According to r2SCAN, ZrBeB in Pmma has a volume per atom of 12 Å³/atom.
According to r²SCAN, from the optical spectrum, BaMo2N4 in I-4 has a plasma frequency ω_p of the free electrons of 2.97 eV.
At the AMSET (r²SCAN's bands fitted to HSE06's, with spin-orbit coupling) level, CaHgO2 in R-3m (temperature: 300, bands: hse06, carriers: holes, doping: 19) shows a p-type Seebeck coefficient S (10¹⁹ cm⁻³, 300 K, AMSET) of 323 μV K⁻¹.
At the r2SCAN level, TiGeO4 in P2_1/c shows an optical dielectric constant of 5.56, a frequency of the softest optical mode at the Brillouin-zone center of 67 cm-1, a highest optical phonon frequency for q → 0 including the nonanalytic term of 822 cm-1 and an average polar-mode frequency ⟨ω⟩ of 74 cm-1.
At the PBEsol level, CaB2C4 in Amm2 shows a mean linear thermal expansion coefficient at 300 K (full QHA, PBEsol) of 4.4 ×10⁻⁶ K⁻¹, a PBEsol thermal expansion mode cancellation ratio −α_neg/α_pos at 300 K of 0.0 % and a thermal pressure coefficient (∂P/∂T)_V over 300–1000 K (PBEsol) of 2.01 MPa/K.
At the PBEsol level, BaPt2Zn3In6 in P6/mmm shows a line resistivity at 8 nm linewidth and 300 K (square cross-section) of 40.7 μΩ·cm.
According to r²SCAN, of the electrons alone, at long wavelengths, NaTmTi2O6 in Pmn21 has an optical birefringence of 0.103 and a n of 2.349.
At the r²SCAN+rVV10 level, indium telluride chloride in C2/m shows a volume per atom of 30 Å³/atom.
At the r2SCAN level, Ba4Ti3Si3O16 in Pc shows an enthalpy of formation of -3.3 eV per atom.
At the r2SCAN level, Na4BaSbP in R3m shows a volumetric mass density of 3.18 g/cm3, a decomposition energy ΔE_d (compound minus competing phases) of 50 meV/atom and a cohesive energy of 2.45 eV per atom.
At the r2SCAN level, Li3Lu(BO3)2 in P-3 shows a computed energy gap of 5.4 eV.
According to r²SCAN+D3, Na3NbSeS3 in R3m has a computed energy gap of 2.0 eV.
At the r2SCAN level, MgS2 in Pa-3 shows a volume per atom of 19 Å³/atom.
At the r2SCAN level, silver ditungstate in P-1 shows a volume per atom of 14 Å³/atom. Experiment gives it a volume of 13.88 Å³/atom (diffraction).
At the r2SCAN level, LiN2 in P6_3/mmc shows a net spin moment of 0.0 μB/atom.
According to DD-r²SCANH with spin-orbit coupling, Na2GeSeCl2 in Pmn2_1 has a computed energy gap of 1.3 eV.